GGA-PBEsol predicts that gallium niobium oxide (GaNbO₄) in C2/m, No. 12 has a shortest distance from O to its first shell of neighbours of 1.798 Å and a longest distance from O to its first shell of neighbours of 2.178 Å. r²SCAN gives silver indium tungsten oxide (AgInW₂O₈) in P2/c, No. 13 (-2.4% biaxial strain in (001), no Poisson relaxation) an energy relative to the unstrained cell of 12.98 meV/atom and a mean in-plane stress, positive in tension of -6.869 GPa. GGA-PBEsol predicts that titanium tantalum carbide (TiTaC₂) in Pmmn, No. 59 (+1.5% [001]/[100] shear strain) (remark: without LO-TO splitting) has a top optical phonon of 681 cm⁻¹. GGA-PBEsol predicts that goethite (HFeO2) in Pnma (no spin) (remark: doubtful: it includes the strain energy of another functional's geometry) has an energy relative to the ferromagnetic start of -194.6 meV per Fe atom. DFT-LDA gives niobium aluminum nitride (Nb₄AlN₅) in R3̄m, No. 166 a volume of 10.0 Å³ per atom. MACE-MPA-0 (machine-learned potential) predicts that hafnium tantalum aluminum carbide (HfTa₈AlC₆) in P6̄m2, No. 187 has a shear modulus (Hill average) of 94.28 GPa, a Young's modulus (Hill average) of 253.2 GPa, an elastic constant C11 of 447.7 GPa, an elastic constant C12 of 209.5 GPa, an elastic constant C13 of 172.9 GPa and an elastic constant C33 of 419.1 GPa. WC predicts that copper manganese antimonide (CuMnSb) in I4̄m2, No. 119 (remark: doubtful: it includes the strain energy of another functional's geometry) has an energy of formation of 0.14 eV per atom. Experiment gives AgCl (phase not stated) a smallest direct gap of 5.46 eV (4.2 K, exciton peak plus binding energy, optical absorption). GW (G0W0 from PBEsol) predicts that zinc-blende AgCl has a computed smallest direct gap of 2.586 eV. PET-OMAD-S (machine-learned potential) gives Mg2CdZnS4 in Pm (+0.75% biaxial strain in the (010) plane) a volume of 22.4 Å³ per atom. DFT-LDA gives Ge2InGaTe5 in P3m1 (+2.25% biaxial strain in the (0001) plane) a computed band gap of 0.00 eV. DFT-LDA predicts that GaAl₃AsSb₃ in Cm, No. 8 (biaxial ε_∥ = -2%, (100) plane) has a mean electron mass of 0.08 electron masses. PET-OMat-S (machine-learned potential) predicts that Pb₄SSe₂Te in R3m, No. 160 (biaxial ε_∥ = -0.5%, (0001) plane) has an energy relative to the unstrained cell of 0.244 meV/atom and a mean in-plane stress, positive in tension of -0.269 GPa. DFT-LDA predicts that Hg6SeTe5 in P3m1 (+1.2% shear strain between [1-100] and [0001]) has a computed band gap of 0.00 eV. MACE-MPA-0 (machine-learned potential) predicts that scandium niobium iridium boride (ScNbIr₆B) in F4̄3m, No. 216 has a shear modulus (Hill average) of 135.5 GPa, a Young's modulus (Hill average) of 353.2 GPa, an elastic constant C11 of 482.3 GPa, an elastic constant C12 of 207.7 GPa and an elastic constant C44 of 134.3 GPa. Measurements on Al2O3 (phase not stated) find a bulk modulus of 257 GPa (ceramic). PET-OMat-S (machine-learned potential) predicts that aluminum oxide (Al₂O₃) in Fdd2, No. 43 has a bulk modulus of 193 GPa. Experiment gives MnV2O4 (Fd-3m) an ordered moment of 4.2 μB (for Mn, roughly, at 5 K, by neutron diffraction, on a powder). optB86b-vdW+U predicts that cubic MnV₂O₄ has a largest spin moment on one atom of 4.496 μB.